First-principles data

## NbMoS4 [P-6m2], +2.4% (0001) biaxial strain, out-of-plane dimension fixed
PBE+D3(BJ) results
⟨dNN⟩: 2.452 Å
shortest S–neighbor distance in the first coordination shell: 2.436 Å
distance from sulfur to the furthest atom in its first coordination sphere: 2.468 Å

## Ge5Si3 [P3m1], [1-100] axis strained by +1.6%, remaining dimensions unchanged
PBE0 results
theoretical energy gap: 1.5 eV

## Zr2HfSiO8 [I-4]
SevenNet-0 (machine-learned potential) results
remark: without LO-TO splitting
top zone-centre optical mode: 792 1/cm

## Ga3Al2P3Sb2 [R3m]
DFT-PBEsol results
V/N: 24 Å³ per atom

## O3-VNaO2
DFT (LDA) results
remark: not the ground state
N(E) within ~0.2 eV of EF: 0.785 states/eV per atom
average Fermi velocity: 0.926 10⁵ m/s
spin polarisation near the Fermi level: 89.80 %
largest on-site spin moment: 1.978 Bohr magnetons
experimental value: VNaO2 (C2/m): ordered moment = 0.98 μB (powder, for V)

## MnNi2Si [Pm-3m]
DFT-PBEsol results
remark: not the ground state; doubtful: the average over energy may be far from the value at the Fermi level itself, and can even change the other way
N(E) within ~0.4 eV of EF: 0.703 states/eV per atom

## HfZrO4 [Pc]
GLLB-SC results
me*: 2.27 m_e

## CdPbS2O6 [Pm], [001] axis strained by +3%, remaining dimensions unchanged
DFT-PBEsol results
theoretical energy gap: 2.5 eV

## InSc3N4 [R-3m]
LDA (VWN) results
me*: 0.42 m_e

## In2SbBi [R3m], +0.8% biaxial strain in the (0001) plane
PBE+D3(BJ) results
V/N: 37 Å³ per atom

## Ni3Co3Ru2 [P-4m2]
DFT-PBE results
remark: doubtful
ΔEf: 0.1 eV/atom

## V12LaB6 [R-3m]
DFT-PBE results
magnetic moment: 0.0 μ_B/atom

## MgCd2O3 [P-3m1], +2% biaxial strain in the (0001) plane
GW (G0W0@PBE) results
theoretical minimum direct energy gap: 1.458 eV

## ReMn2Sn [Fm-3m]
DFT (LDA) results
remark: doubtful; without LO-TO splitting
top zone-centre optical mode: 279 1/cm

## Mg5S4Te [R3m]
PBE+D3(BJ) results
remark: doubtful: it includes the strain energy of another functional's geometry
ΔEf: -1.3 eV/atom

## rock-salt NaCl
DFT-PBEsol results
me*: 0.39 m_e

## Hf3NbFe8 [P3m1], +1.6% uniaxial strain along [0001], other dimensions held
DFT-PBE results
magnetic moment: 1.0 μ_B/atom

## ReGe2 [I4/mmm]
PET-MAD-S 1.6 (machine-learned potential) results
ΘD (elastic): 269.1 K

## AlInO3 [R3c], at the lattice parameters of GaAlO3
DFT-PBEsol results
lowest ω_opt(Γ) (< 0 if imaginary): 155.0 1/cm
ε∞ (isotropic average): 4.029

## PdCoGeSi [P4mm]
LAK results
N(E) within ~0.2 eV of EF: 0.530 states/eV per atom
average Fermi velocity: 3.554 10⁵ m/s

## Nb2Se3 [P21/m]
DFT (r2SCAN) results
ΔEf: -1.0 eV/atom

## AlSc2N3 [P-3m1]
MACE-MPA-0 (machine-learned potential) results
V/N: 11 Å³ per atom

## Mo2S2SeTe [P3m1]
r²SCAN+rVV10 results
me*: 0.67 m_e

## NbTaAg2O6 [R3]
SevenNet-0 (machine-learned potential) results
C44: 14.76 GPa
Poisson's ratio from the Hill-averaged bulk and shear moduli: 0.426
longitudinal sound velocity vl (polycrystalline): 4.419 km/s
aggregate shear-wave velocity VS: 1.585 km/s
ΘD (elastic): 229.8 K

## AlGa2As3 [C222]
r²SCAN+D3(BJ) results
remark: doubtful: it includes the strain energy of another functional's geometry
energy difference ΔE with respect to the I-4m2 ordered configuration: 0.566 meV atom⁻¹

## Al3V [I4/mmm], at the lattice parameters of TaAl3
DFT-PBEsol results
⟨dNN⟩: 2.711 Å
mean V-site bond distance (CN = 12): 2.813 Å

## AgCuAu2Na12O8 [Amm2], -3% (001) biaxial strain, out-of-plane dimension fixed
HSEsol results
theoretical energy gap: 3.0 eV

## Li16Ta2N8O [R-3], +1.5% biaxial strain in the (0001) plane
MACE-MPA-0 (machine-learned potential) results
V/N: 10 Å³ per atom

## SnGe2O6 [C222]
DFT (LDA) results
theoretical energy gap: 2.2 eV

## phenacite-type Ge3N4
hybrid DFT (HSE06) results
theoretical energy gap: 3.2 eV

## AlCuNi [P3m1]
MACE-MPA-0 (machine-learned potential) results
remark: without LO-TO splitting
top zone-centre optical mode: 310 1/cm

## Hf3ZrSe8 [P-1]
r²SCAN+D3(BJ) results
calculated density: 6.911 g/cm3
⟨dNN⟩: 2.663 Å
lattice constant a: 7.519 Å
lattice parameter b: 9.727 Å
c-axis length: 9.731 Å